Calculated properties

Task: estimate the TPSS result for TaGeSi in I4mm.
Answer: N(E) within ~0.2 eV of E_F 0.271 states/eV per atom and average Fermi velocity 7.812 10⁵ m/s

Q: What does DFT-r2SCAN give for SrCaIr2Fe2Ge4 in C222?
A: The N(E) within ~0.2 eV of E_F is 0.549 states/eV per atom, the electron spin polarization in an energy window around E_F is -8.91 % and the maximum spin magnetic moment on a single atom is 2.802 Bohr magnetons.

Task: estimate the DFT (LDA) result for C3 Nb1 Ta2 Ti3 in P3m1, No. 156 (on the lattice of Ta2NbMo3C3).
Answer: N(E) within ~0.2 eV of E_F 0.956 states/eV per atom

Q: What does WC give for Ba1 Ca1 N4 in C2, No. 5?
A: The N(E) within ~0.2 eV of E_F is 0.467 states/eV per atom.

Q: What does DFT-r2SCAN give for fct CoPt (+1% uniaxial strain along [001])?
A: The N(E) within ~0.2 eV of E_F is 0.742 states/eV per atom, the average Fermi velocity is 4.682 10⁵ m/s, the electron spin polarization in an energy window around E_F is -59.98 %, the maximum spin magnetic moment on a single atom is 2.165 Bohr magnetons, the strain energy is 0.973 meV per atom and the σ (uniaxial, tension positive) is 2.036 GPa.
Experimentally, CoPt (P4/mmm) has an ordered moment of 1.7 μB (for Co, on a powder).

Q: What does DFT-r2SCAN give for Hf1 Se5 Te1 Ti1 Zr1 in P1, No. 1 (on the lattice of HfZrTiTeS5)?
A: The N(E) within ~0.2 eV of E_F is 0.148 states/eV per atom.

Q: What does TPSS give for C4 Ge1 Pb5 in I-4m2, No. 119 (-0.5% biaxial strain in the (001) plane)?
A: The N(E) within ~0.2 eV of E_F is 0.139 states/eV per atom.

Task: estimate the GAM result for Co1 Hf1 Ni1 Si2 in I-4m2, No. 119.
Answer: N(E) within ~0.2 eV of E_F 0.598 states/eV per atom, electron spin polarization in an energy window around E_F 5.81 %, Hill shear modulus 116.4 GPa, E_VRH 295.3 GPa, C11 281.0 GPa and C12 159.8 GPa